Computed values

Task: estimate the r²SCAN result for ZrN (space group P63/mmc).
Answer: average volume per atom 12 Å³ per atom
In the lab, ZrN (Fm-3m) shows a volume of 11.99 Å³/atom (diffraction).

Task: estimate the GGA-PBEsol result for hexagonal Ta₅N₆ (space group P6₃/mcm, no. 193) ((10-10) in-plane biaxial strain of +4.5%).
Answer: average volume per atom 12 Å³ per atom
Measurements on unstrained Ta5N6 (P63/mcm) find a volume of 10.92 Å³/atom (diffraction).

Task: estimate the SevenNet-l3i5 (machine-learned potential) result for trigonal Cr₃RuCN₃ (space group P3m1, no. 156).
Answer: average volume per atom 9 Å³ per atom

Task: estimate the SevenNet-l3i5 (machine-learned potential) result for tetragonal MnFe₂Al (space group I4/mmm, no. 139) ((100) in-plane biaxial strain of +1.5%).
Answer: average volume per atom 12 Å³ per atom

Q: What does GGA-PBEsol give for VN (space group Fm-3m)?
A: The average volume per atom is 8 Å³ per atom.
As measured, VN (Fm-3m) has a volume of 8.82 Å³/atom (293 K, diffraction).

Q: What does GGA-PBEsol give for monoclinic InGaAl₂N₄ (space group Cm, no. 8) (-1.2% axial strain in the [010] direction)?
A: The average volume per atom is 12 Å³ per atom.

Task: estimate the r²SCAN result for 6H-zinc sulfide (initial space group P63mc, form 1).
Answer: average volume per atom 20 Å³ per atom
When ZnS (10-layer polytype, P63mc) is measured, the volume is 19.76 Å³/atom (diffraction).

Q: What does GGA-PBEsol give for YB3O6 (space group Ibam)?
A: The average volume per atom is 10 Å³ per atom.

Task: estimate the GGA-PBEsol result for orthorhombic GeSiO₄ (space group Cmmm, no. 65).
Answer: average volume per atom 9 Å³ per atom

Task: estimate the GGA-PBEsol result for tetragonal Ga₃InN₄ (space group I4/mmm, no. 139).
Answer: average volume per atom 10 Å³ per atom

Task: estimate the PBE+D3(BJ) result for trigonal TlGaSSe (space group P3m1, no. 156).
Answer: average volume per atom 26 Å³ per atom

Task: estimate the GGA-PBEsol result for rhombohedral InAl₃O₆ (space group R3, no. 146) ((0001) in-plane biaxial strain of +1.2%).
Answer: average volume per atom 10 Å³ per atom

Task: estimate the GGA-PBEsol result for Co2ZrSn2 (space group I4/mmm).
Answer: average volume per atom 17 Å³ per atom

Q: What does GGA-PBE give for bcc tungsten?
A: The average volume per atom is 16 Å³ per atom.
As measured, W (Im-3m) has a volume of 15.85 Å³/atom (298 K, diffraction).

Q: What does rev-vdW-DF2 give for GeSi6C7 (space group R3m) (at 1.5 GPa)?
A: The average volume per atom is 11 Å³ per atom.

Q: What does GGA-PBEsol give for wurtzite aluminum nitride (space group P6₃mc, no. 186)?
A: The average volume per atom is 10 Å³ per atom.
When AlN (P63mc) is measured, the volume is 10.43 Å³/atom (diffraction).

Task: estimate the PET-OMat-S (machine-learned potential) result for trigonal tellurium (space group P3₁21, no. 152).
Answer: average volume per atom 35 Å³ per atom
Experimentally, Te (P3121) has a volume of 33.77 Å³/atom (diffraction).

Q: What does GGA-PBEsol give for trigonal ZrMoN₂ (space group P-3m1, no. 164)?
A: The average volume per atom is 11 Å³ per atom.

Q: What does MACE-MPA-0+D3(BJ) (machine-learned potential) give for anti-Ruddlesden–Popper Ca₄Bi₂O (-1.5% axial strain in the [001] direction)?
A: The average volume per atom is 26 Å³ per atom.

Task: estimate the optB88-vdW result for rhombohedral GST124 (GeSb₂Te₄) (space group R3m, no. 160).
Answer: average volume per atom 33 Å³ per atom

Q: What does MACE-MPA-0 (machine-learned potential) give for RuCoSi4 (space group R-3m) (at 3 GPa)?
A: The average volume per atom is 14 Å³ per atom.

Q: What does GGA-PBEsol give for cubic HfFe₂ (space group Fd-3m, no. 227) (non-spin-polarized)?
A: The average volume per atom is 13 Å³ per atom.

Q: What does GGA-PBE give for half-Heusler ScAuSn (space group F-43m, no. 216) (-1.5% axial strain in the [001] direction)?
A: The average volume per atom is 23 Å³ per atom.
In experiments on unstrained ScAuSn (F-43m), the volume is 22.04 Å³/atom (diffraction).

Task: estimate the PET-OMAD-S (machine-learned potential) result for tetragonal NaAg₂SbS₄ (space group I-42m, no. 121) (pressure: 2 GPa).
Answer: average volume per atom 23 Å³ per atom

Q: What does DFT-LDA give for orthorhombic Nb₂Ru₄CuAl₃ (space group Amm2, no. 38) ((010) in-plane biaxial strain of -1.6%)?
A: The average volume per atom is 14 Å³ per atom.

Q: What does PET-MAD-S 1.6 (machine-learned potential) give for Hf2Mo2CN3 (space group P-6m2) (+3% uniaxial strain along [11-20])?
A: The average volume per atom is 11 Å³ per atom.

Q: What does GGA-PBE give for monoclinic Ge₃Si (space group C2/m, no. 12) ((001) in-plane biaxial strain of -2%)?
A: The average volume per atom is 22 Å³ per atom.

Q: What does rigid-ion Morse (force field) give for orthorhombic barium titanate (remark: doubtful)?
A: The average volume per atom is 13 Å³ per atom.
Experiment gives it a volume of 12.85 Å³/atom (diffraction).

Q: What does GGA-PBE give for monoclinic CuIn₂ (space group C2/m, no. 12)?
A: The average volume per atom is 21 Å³ per atom.

Task: estimate the DFT-LDA result for trigonal Sn₆Si₅C (space group P3m1, no. 156).
Answer: average volume per atom 25 Å³ per atom

Q: What does GGA-PBEsol give for orthorhombic AuSn₂Sb₂ (space group Aea2, no. 41) ((001) in-plane biaxial strain of -1%)?
A: The average volume per atom is 25 Å³ per atom.

Q: What does GGA-PBE give for Na4BaN2 (space group I41/amd) (at 6 GPa)?
A: The average volume per atom is 19 Å³ per atom.